| formula | symmetry | case | theory | remark | result | experiment |
|---|---|---|---|---|---|---|
| cubic BaFeO$_3$ | Pm$\bar{3}$m | at a pressure of 1.5 GPa | rSCAN | - | volume 12.1 Å³/atom | BaFeO3 (R3m) at ambient pressure: volume = 13.08 Å³/atom (293 K, diffraction) |
| HfSn3Zr4N2 | Fmmm | - | MACE-MPA-0 (machine-learned potential) | - | formation energy -0.34 eV/atom | - |
| In3GaP2As2 | Amm2 | - | HSE06 | - | computed band gap 0.78 eV | - |
| TaSi2 | Cmcm | on the lattice of ZrSi2 | PBEsol | - | lowest optical phonon at the zone centre (negative if imaginary) 30.75 cm⁻¹ | - |
| ordered Hf$_{0.5}$Zr$_{0.5}$O$_2$ | Pmmn | shear strain of +0.75% between the [010] and [100] directions | HSEsol | - | computed smallest direct gap 5.808 eV | - |
| D022 Al$_3$V | I4/mmm | uniaxially strained by +1.6% along [100] | HSE06 | - | lowest optical phonon at the zone centre (negative if imaginary) 225.7 cm⁻¹ | - |
| C54 Ge$_2$Ti | - | biaxially strained by -1% in the (100) plane | HSE06 | without LO-TO splitting | highest zone-center phonon frequency 339 cm-1 | - |
| barium nickelate | P63mc, #186 | -3% axial strain in the [11-20] direction | PBEsol | - | energy relative to the unstrained cell 5.598 meV/atom; uniaxial stress, positive in tension -4.683 GPa | - |
| O$_3$S$_3$ScSr$_2$W | Cm | - | vdW-DF-cx | doubtful: a missing or small moment may come from starting with too little spin, or none | density of states within about 0.2 eV of the Fermi level 0.262 states/eV per atom | - |
| Ag4Co | I4/m | - | EAM (force field) | - | lowest optical phonon at the zone centre (negative if imaginary) 86.94 cm⁻¹ | - |
| Cu$_2$VZn | P4/mmm | - | MACE-MPA-0 (machine-learned potential) | - | elastic constant C44 91.00 GPa; Poisson's ratio (Hill average) 0.372; longitudinal speed of sound in a polycrystal 4.771 km/s; transverse speed of sound in a polycrystal 2.155 km/s; elastic Debye temperature 310.1 K | - |
| Al$_4$Ca$_2$Ga$_3$Zn | P$\bar{4}$m2 | - | PET-OMAD-S (machine-learned potential) | - | bulk modulus 58 GPa | - |
| NbSe$_3$TeW | P3m1 | - | r2SCAN+D3(BJ) | - | lowest optical phonon at the zone centre (negative if imaginary) 21.13 cm⁻¹ | - |
| AgSi$_3$Sr | I4mm | biaxially strained by -1.2% in the (110) plane | r2SCAN+D3(BJ) | - | density of states within about 0.2 eV of the Fermi level 0.223 states/eV per atom; energy relative to the unstrained cell 2.208 meV/atom; mean in-plane stress, positive in tension -1.573 GPa | - |
| Al$_2$Cu | Cmcm | - | BEEF-vdW | - | density of states within about 0.2 eV of the Fermi level 0.341 states/eV per atom | - |
| CaIrRuSi$_2$ | I$\bar{4}$m2 | in the unit cell of CaIrRuGe$_2$ | r2SCAN | - | density of states within about 0.2 eV of the Fermi level 0.449 states/eV per atom | - |